Simulation summary

Task: estimate the r2SCAN+D3(BJ)-ATM result for SrMgOTe in P63mc.
Answer: enthalpy of formation -2.14 eV atom⁻¹

Task: estimate the DFT-PBEsol result for Cd2OTe in I-42d.
Answer: enthalpy of formation -0.63 eV atom⁻¹

Q: What does MS-PBEl give for HfTiMnNi in P4mm?
A: The enthalpy of formation is -0.37 eV atom⁻¹.

Q: What does MACE-MPA-0 (machine-learned potential) give for MgHgS2 in R-3m?
A: The enthalpy of formation is -0.72 eV atom⁻¹.

Task: estimate the DFT-PBEsol result for PbSe2 (lead diselenide) in I4/mcm.
Answer: enthalpy of formation -0.32 eV atom⁻¹

Task: estimate the r2SCAN+SOC result for Ti3Cu4Si2 in P-62m.
Answer: enthalpy of formation -0.45 eV atom⁻¹

Q: What does SevenNet-l3i5 (machine-learned potential) give for ordered LuTe0.5S0.5 in R-3m?
A: The enthalpy of formation is -1.54 eV atom⁻¹.

Q: What does DFT (LDA) give for RuIrCu in P4/nmm?
A: The enthalpy of formation is 0.05 eV atom⁻¹.

Q: What does DFT (LDA) give for CsKScInCl6 in R3?
A: The enthalpy of formation is -2.00 eV atom⁻¹.

Task: estimate the DFT-PBEsol result for Ba2PtAgN in P4/mmm.
Answer: enthalpy of formation -0.52 eV atom⁻¹

Q: What does hybrid DFT (HSE06) give for BaPbW2O8 in I-4m2?
A: The enthalpy of formation is -2.26 eV atom⁻¹.

Task: estimate the PET-OMat-S (machine-learned potential) result for Mo2BSn in P63/mmc.
Answer: enthalpy of formation -0.13 eV atom⁻¹

Task: estimate the DFT (r2SCAN) result for ordered Ba0.5Sr0.5CaOSe in P3m1.
Answer: enthalpy of formation -2.52 eV atom⁻¹

Q: What does DFT (r2SCAN) give for ZrPtIn in P63/mmc?
A: The enthalpy of formation is -0.86 eV atom⁻¹.

Measurements on Sc2O3 (Ia-3) find a formation enthalpy of -1908 kJ/mol (298 K, Kubaschewski thermochemical tables).
Q: What does DFT (r2SCAN) give for Sc2O3 (scandium oxide) in Immm?
A: The enthalpy of formation is -3.80 eV atom⁻¹.

Q: What does DFT (r2SCAN) give for Hg5ZnSe2Te4 in P3m1?
A: The enthalpy of formation is -0.26 eV atom⁻¹.

Task: estimate the r2SCAN+rVV10 result for Ti6Sn2O in P-3m1 (remark: doubtful: it includes the strain energy of another functional's geometry).
Answer: enthalpy of formation -0.98 eV atom⁻¹

Q: What does DFT (LDA) give for BaSnAs in P21/m (remark: doubtful: it includes the strain energy of another functional's geometry)?
A: The enthalpy of formation is -0.67 eV atom⁻¹.

Q: What does BEEF-vdW give for ordered Mg0.5Zn0.5RhGa in P-3m1?
A: The enthalpy of formation is -0.46 eV atom⁻¹.

Task: estimate the DFT-PBEsol result for CaLa2PtO in P4/mmm.
Answer: enthalpy of formation -1.46 eV atom⁻¹

Experimentally, K2PdF6 (P-3m1) has a formation enthalpy of -2040 kJ/mol, or -2.349 eV per atom (at 298 K, by solution calorimetry).
Task: estimate the BLYP result for K2PdF6 (potassium hexafluoropalladate(IV)) in P-3m1.
Answer: enthalpy of formation -2.20 eV atom⁻¹

Q: What does hybrid DFT (HSE06) give for CaZr2Ir2 in I4/mmm?
A: The enthalpy of formation is -0.78 eV atom⁻¹.

Task: estimate the DFT (r2SCAN) result for Zr2S2SeTe in P3m1 (remark: doubtful: it includes the strain energy of another functional's geometry).
Answer: enthalpy of formation -1.56 eV atom⁻¹

Q: What does HSE06+D3(BJ) give for Cu3AgBr4Cl4 in C2/m (remark: doubtful)?
A: The enthalpy of formation is -0.58 eV atom⁻¹.